{"compound": "TiGaCl6", "space_group": "R3", "system": "sheet, 2 layers", "method": "r2SCAN", "maximum spin magnetic moment on a single atom [μ_B]": 0.768}
{"compound": "Sr2TiRuO6", "space_group": "I4/m", "system": "F substituting for O (6-fold site), 8.33% F", "method": "LAK", "DOS near E_F (about ±0.4 eV) [states/eV per atom]": 0.192, "DOS spin polarization near E_F [%]": -95.55, "net magnetic moment of the simulation cell (spin only) [μ_B]": 3, "maximum spin magnetic moment on a single atom [μ_B]": 1.319}
{"compound": "ordered Si0.5Ge0.5", "space_group": "No. 156", "system": "neutral Ge_Si defect (site 2 of 4), periodic cell with 32 atoms", "method": "PBEsol", "average outward relaxation of the first-neighbor shell around the defect [Å]": 0.034, "maximum displacement of a host atom from its unrelaxed position [Å]": 0.042}
{"compound": "RuAl2", "space_group": "No. 139", "system": "neutral H_i defect, 27-atom simulation cell, Ru-rich chemical potentials", "method": "PBE", "formation energy E_f [eV]": 0.9}
{"compound": "(111)-oriented L12 Pd3Fe surface", "space_group": "No. 221", "system": "d_slab = 9.0 Å", "method": "PBE", "net magnetization [Bohr magnetons per atom]": 1.1}
{"compound": "Nb2CAs MAX phase", "space_group": "P63/mmc", "system": "neutral As vacancy, 32-atom cell", "method": "vdW-DF-cx", "DOS near E_F (about ±0.4 eV) [states/eV per atom]": 0.402}
{"compound": "CuPt-ordered GaP0.5As0.5", "method": "PET-OMAD-S (machine-learned potential)", "formation enthalpy [eV atom⁻¹]": -0.3}
{"compound": "TaMoS2Se2", "space_group": "No. 187", "system": "neutral v_Mo defect, pure-element reservoirs, 24-atom supercell", "method": "LDA", "remark": "doubtful: it includes the strain energy of another functional's geometry", "formation energy E_f [eV]": 5.4}
{"compound": "ZnSnAsP", "space_group": "Cc", "system": "(010) surface, 8.1 Å film", "method": "PET-MAD-S 1.6+D3(BJ) (machine-learned potential)", "surface energy [J/m2]": 0.9}
{"compound": "ordered PbSnTe1.5Se0.5", "space_group": "No. 139", "method": "PET-OMat-S (machine-learned potential)", "incompressibility [GPa]": 41}
{"compound": "(11-20)-oriented Cd2ZnSTe2 surface", "space_group": "No. 156", "system": "d_slab = 4.3 Å", "method": "HSE06@PBE", "ionisation energy [eV]": 6.0}
{"compound": "(11-20)-oriented ordered Sr0.5Ca0.5S0.5Te0.5 surface", "space_group": "No. 160", "system": "d_slab = 4.4 Å", "method": "SevenNet-0 (machine-learned potential)", "surface energy [J/m2]": 0.5}
{"compound": "Fe2PtNi9", "space_group": "No. 164", "method": "EAM (force field)", "remark": "without LO-TO splitting", "highest phonon wavenumber at q = 0 (without LO–TO splitting) [cm⁻¹]": 317}
{"compound": "MoSeTe", "space_group": "No. 187", "system": "Fe_Mo defect (next to 6 Se), substitution level 1/8", "method": "rev-vdW-DF2", "a-axis lattice constant [Å]": 3.431, "length of lattice vector c [Å]": 13.36, "average distance from the dopant site to its 6 nearest neighbors [Å]": 2.482, "change in average atomic volume [%]": -0.479}
{"compound": "(110)-oriented zinc-blende CdS surface", "system": "d_slab = 10.3 Å", "method": "r2SCAN", "ionisation energy [eV]": 6.2, "experiment": "CdS (phase not stated): ionisation energy 6.7 eV (single crystal, (110) face, 1x1 surface)"}
{"compound": "ordered GaSe0.625S0.375", "space_group": "No. 156", "method": "PBE+D3(BJ)", "formation enthalpy [eV atom⁻¹]": -0.6}
{"compound": "Ta", "system": "(111)-oriented slab, thickness: approx. 13 Å", "method": "PBE", "DOS near E_F (about ±0.2 eV) [states/eV per atom]": 1.299}
{"compound": "InGa3Al2P6", "space_group": "Pmm2", "system": "Zn substituting for Al, 1 in 4", "method": "MACE-MPA-0 (machine-learned potential)", "substitutional energy [eV]": 0.6}
{"compound": "orthorhombic BaCl2", "space_group": "No. 62", "system": "neutral v_Cl defect (3-fold site), periodic cell with 24 atoms", "method": "r2SCAN", "net magnetic moment of the simulation cell (spin only) [μ_B]": 1.003, "maximum spin magnetic moment on a single atom [μ_B]": 0.020}
{"compound": "Au3AgIn", "space_group": "P3m1", "system": "(11-20) surface, 9.2 Å film", "method": "LDA", "work function Φ [eV]": 4.9}
{"compound": "HfNbS4", "space_group": "No. 164", "system": "Sc_Hf defect, substitution level 1/4", "method": "r2SCAN+D3(BJ)", "a-axis lattice constant [Å]": 3.499, "length of lattice vector c [Å]": 11.54, "average distance from the dopant site to its 6 nearest neighbors [Å]": 2.526, "change in average atomic volume [%]": -1.629}
{"compound": "(110)-oriented CsCl-type MgAu surface", "system": "d_slab = 9.3 Å", "method": "PBE", "DOS near E_F (about ±0.2 eV) [states/eV per atom]": 0.345}
{"compound": "BC2N", "space_group": "No. 25", "system": "neutral N_B defect, pure-element reservoirs, 32-atom supercell", "method": "PET-OMat-S (machine-learned potential)", "formation energy E_f [eV]": 5.7}
{"compound": "(111)-oriented face-centered cubic Au surface", "system": "d_slab = 16.8 Å", "method": "LDA", "remark": "doubtful: it includes the strain energy of another functional's geometry", "surface energy [J/m2]": 1.3, "experiment": "Au (fcc, Fm-3m): mean surface energy 1.4 J/m² (solid surface tension)"}
{"compound": "TiPdGe", "space_group": "P-62m", "system": "(10-10) surface, 3.8 Å film", "method": "vdW-DF-cx", "DOS near E_F (about ±0.2 eV) [states/eV per atom]": 1.267}
{"compound": "ordered In0.2Al0.6Ga0.2Sb", "space_group": "No. 6", "method": "PET-OMat-S (machine-learned potential)", "V/N [Å3/atom]": 31}
{"compound": "SrLaPd4As4", "space_group": "No. 12", "method": "PET-OMat-S (machine-learned potential)", "V/N [Å3/atom]": 20}
{"compound": "Ti3InN4", "space_group": "No. 221", "system": "neutral v_N defect (next to 6 Ti), periodic cell with 32 atoms", "method": "PBEsol", "average outward relaxation of the first-neighbor shell around the defect [Å]": 0.187, "maximum displacement of a host atom from its unrelaxed position [Å]": 0.187}
{"compound": "Ge3Si2C", "space_group": "No. 156", "system": "Ga_Si defect (next to 4 Ge), substitution level 1/8", "method": "PBEsol", "a-axis lattice constant [Å]": 3.700, "length of lattice vector c [Å]": 9.250, "average distance from the dopant site to its 4 nearest neighbors [Å]": 2.375, "change in average atomic volume [%]": 0.239}
{"compound": "TiPdSi2", "space_group": "No. 26", "system": "neutral v_Ti defect, pure-element reservoirs, 32-atom supercell", "method": "MACE-MPA-0 (machine-learned potential)", "formation energy E_f [eV]": 1.9}
{"compound": "WC-type NbN", "method": "PET-MAD-S 1.6 (machine-learned potential)", "V/N [Å3/atom]": 11, "experiment": "volume 10.44 Å³/atom (diffraction)"}
{"compound": "(111)-oriented cubic Sc3In surface", "system": "d_slab = 10.3 Å", "method": "PBEsol", "surface energy [J/m2]": 1.3}